Calculated properties

Q: What does PBEsol give for V(Hg)⁰ in CdHgZn₂S₄ in P-42m (cell size N_atoms = 32) (remark: doubtful: the moment doesn't fit the electron count, so bands are partly filled on this k-mesh)?
A: The total spin moment m_s of the cell is 0.886 μ_B and the maximum local spin moment is 0.089 μ_B.

Task: estimate the LDA result for Cu₄ZnHgGe₂S₂Se₆ in Cm (remark: doubtful: it includes the strain energy of another functional's geometry).
Answer: formation energy from the elements -0.32 eV per atom

Q: What does r2SCAN give for the (001) surface of TiIrGe in Pnma (3.7 Å film)?
A: The calculated band gap E_g is 0.00 eV.
Measurements on bulk TiIrGe (Pnma) find a band gap of 0 eV (a metal, no gap).

Q: What does LDA give for a (100)-oriented CaNiGe surface in P4/nmm (t_film = 10.3 Å)?
A: The N(E) within ~0.2 eV of E_F is 0.817 states/eV per atom.

Task: estimate the PET-OMAD-S (machine-learned potential) result for Ba₂Ag₃In₆ in P-62m.
Answer: K_0 45 GPa

Task: estimate the WC result for V4W5 in I4/mmm.
Answer: N(E) within ~0.4 eV of E_F 0.818 states/eV per atom

Q: What does HSE06+D3 give for TeP₂O₆ClF in P3 (remark: doubtful: the cell and its end members may not have kept one structure)?
A: The mixing enthalpy with respect to P-3 TeP₂O₆F₂ and P-3 TeP₂O₆Cl₂ is 2.574 meV/atom.

Q: What does rVV10 give for Si2Te3 in P-31m?
A: The calculated band gap E_g is 0.00 eV.
Measurements on Si2Te3 (hexagonal, P-31c) find a band gap of 1.89 eV.

Task: estimate the BEEF-vdW result for CsCaHF₂ in P4/mmm.
Answer: calculated widest band gap in the vicinity of the Fermi level 4.646 eV and calculated energy gap between occupied and unoccupied states 4.646 eV

Q: What does BEEF-vdW give for a (100)-oriented CoGaGe surface in P4/nmm (t_film = 9.8 Å) (remark: doubtful: it includes the strain energy of another functional's geometry)?
A: The surface energy σ is 0.98 J/m^2.

Q: What does LDA give for V(O)⁰ (site 1 of 3) in MgO in Ibam (Mg-rich limit, 48-atom supercell) (remark: doubtful: it includes the strain energy of another functional's geometry)?
A: The E_form is 0.99 eV.

Task: estimate the HSE06 result for Sn(S)⁰ (site 2 of 3) in Li₂SnS₃ in C2/c (pure-element reservoirs, 24-atom supercell) (remark: doubtful: it includes the strain energy of another functional's geometry).
Answer: E_form 2.26 eV

Q: What does mBEEF give for Ti(Zr) in ZrTa₃C₄ in Pmmm (substituted fraction x = 1/4) (remark: doubtful: it includes the strain energy of another functional's geometry)?
A: The energy of substitution is -0.10 eV.

Task: estimate the M11 result for V(Ni)⁰ in Pd₃NiS₄ in P4₂/m (cell size N_atoms = 32) (remark: doubtful: the run may have ended in a false, metastable or unconverged electronic or spin state).
Answer: calculated widest band gap in the vicinity of the Fermi level 1.119 eV and calculated energy gap between occupied and unoccupied states 0.000 eV

Q: What does r2SCAN give for P substituting for S in NaCNS in Pnma (1 in 8)?
A: The energy of substitution is 2.23 eV.

Q: What does N12 give for Hf₂Fe₂IrRhIn₂ in P-4m2?
A: The cell volume per atom is 15.6 A^3/atom.

Q: What does HISS+SOC give for the (11-20) surface of PbVAsO6 in P312 (10.0 Å film)?
A: The VBM depth below vacuum is 8.18 eV.

Task: estimate the TM result for P(C) in Hf₂PbC MAX phase (substituted fraction x = 1/8) (remark: doubtful: it includes the strain energy of another functional's geometry).
Answer: energy of substitution 0.62 eV

Task: estimate the PBEsol result for a (010)-oriented TlF₃ surface in Pnma (t_film = 10.6 Å).
Answer: surface energy σ 0.17 J/m^2

Q: What does r²SCAN+rVV10 give for Cd(Sb) (site 1 of 2) in trigonal GeSb₄Te₇ (substituted fraction x = 1/16)?
A: The energy of substitution is -0.47 eV.

Q: What does r²SCAN+rVV10 give for V(Mn)⁰ in HMnNiO₃ in Cmc2₁ (pure-element reservoirs, 24-atom supercell)?
A: The E_form is 6.29 eV.

Q: What does LDA give for Y2MnPt3Si4 in P-4m2?
A: The N(E) within ~0.4 eV of E_F is 0.543 states/eV per atom.

Q: What does HSE06 give for a (010)-oriented Al₂Si₂O₇ surface in C2/m (t_film = 8.1 Å)?
A: The surface energy σ is 1.19 J/m^2.

Task: estimate the MS2 result for PbCd₄Te₅ in Imm2 (remark: doubtful: it includes the strain energy of another functional's geometry).
Answer: formation energy from the elements -0.32 eV per atom